DFT results

Task: estimate the PBEsol result for orthorhombic Ru6ZrHf2Sc3 (Immm).
Answer: K_0 187 GPa

Task: estimate the HSE06+D3 result for rhombohedral ScI3 (R-3) ((0001) plane strained biaxially by +3%, remaining dimensions unchanged).
Answer: lowest zone-center optical phonon frequency (negative if imaginary) 37.35 1/cm

Q: What does r2SCAN give for SrO2 (Cmcm) (-1% uniaxial strain along [100])?
A: The length of lattice vector a is 5.098 Å, the lattice parameter b is 8.332 Å, the c is 4.894 Å, the density is 3.822 g/cm³, the ⟨d_NN⟩ is 1.832 Å and the shortest O–neighbor distance in the first coordination shell is 1.497 Å.
When unstrained SrO2 (tetragonal, I4/mmm) is measured, the density is 4.78 g/cm³ (298 K).

Q: What does AM05 give for cubic In2Cu6N (Fm-3m) (remark: doubtful)?
A: The electronic DOS in a window of about ±0.2 eV centered on the Fermi energy is 0.476 states/eV per atom.

Task: estimate the CHGNet 0.3.0 (machine-learned potential) result for CsAu (Fm-3m).
Answer: average volume per atom 48.7 Å³ per atom
Experiment gives CsAu (Pm-3m) a volume of 38.71 Å³/atom (diffraction).

Q: What does HISS give for orthorhombic Al2B3N4P (Imm2)?
A: The calculated band-gap energy is 2.44 eV.

Task: estimate the PBEsol result for tetragonal AgCaAsO4 (I-4) (remark: without LO-TO splitting).
Answer: maximum zone-center phonon frequency (no LO-TO splitting) 785 1/cm

Q: What does r2SCAN give for tetragonal MoNb2Hf (P4/mmm)?
A: The average volume per atom is 18.3 Å³ per atom.